According to DFT-PBEsol, VCo₂ (space group No. 71) (lattice fixed to that of VPt₂) (remark: doubtful) has a magnetic moment per atom of 0.66 Bohr magnetons per atom. According to DFT (r2SCAN), CrSn₂O₆ (space group No. 136) has a magnetic moment per atom of 0.22 Bohr magnetons per atom. At the hybrid DFT (HSE06) level, PtCo₂Ni₂Al₅ (space group No. 160) (remark: doubtful) shows a magnetic moment per atom of 0.35 Bohr magnetons per atom. At the PBEsol+SOC level, AgMnSi (space group No. 129) shows a magnetic moment per atom of 0.68 Bohr magnetons per atom. At the optB88-vdW level, MnCo₂Se₄ (space group No. 12) shows a magnetic moment per atom of 0.65 Bohr magnetons per atom. According to hybrid DFT (HSE06), FeGe₂F₆ (space group No. 2) ((001) biaxial strain, ε∥ = -3%, ε⊥ = 0) has a magnetic moment per atom of 0.44 Bohr magnetons per atom. According to hybrid DFT (HSE06), RuCoNiCu2Al5 (space group Amm2) (-2.4% uniaxial strain along [001]) has a magnetic moment per atom of 0.07 Bohr magnetons per atom. According to OFR2, tetragonal rutile VO₂ (ε_[110] = -1.2%, uniaxial) has a magnetic moment per atom of 0.33 Bohr magnetons per atom. According to DFT-PBEsol, Pu₄YCo₃ (space group No. 140) (remark: doubtful) has a magnetic moment per atom of 2.48 Bohr magnetons per atom. According to hybrid DFT (HSE06), La3FeInS7 (space group P63) (remark: not the ground state) has a magnetic moment per atom of 0.33 Bohr magnetons per atom. According to DFT-PBEsol, UPdGa (space group P-62m) has a magnetic moment per atom of 0.70 Bohr magnetons per atom. According to DFT-PBEsol, Mg₃ZnV₂O₈ (space group No. 166) (ε_[0001] = -2.4%, uniaxial) has a magnetic moment per atom of 0.14 Bohr magnetons per atom. According to hybrid DFT (HSE06), CuZn₂P₂O₈ (space group No. 2) (-3.6% (100) biaxial strain) has a magnetic moment per atom of 0.08 Bohr magnetons per atom. At the DFT (r2SCAN) level, MnRuRhGa (space group No. 160) shows a magnetic moment per atom of 0.00 Bohr magnetons per atom. At the TASK level, CoPd5 (space group R32) (-3% biaxial strain in the (0001) plane) (remark: doubtful: the run may have ended in a false, metastable or unconverged electronic or spin state) shows a magnetic moment per atom of 0.66 Bohr magnetons per atom. According to DFT-PBEsol, CuSeO₃ (space group No. 11) has a magnetic moment per atom of 0.09 Bohr magnetons per atom. When CuSeO3 (Pnma) is measured, the saturation moment per atom is 0.16 μB (powder, SQUID magnetometry in 1 T).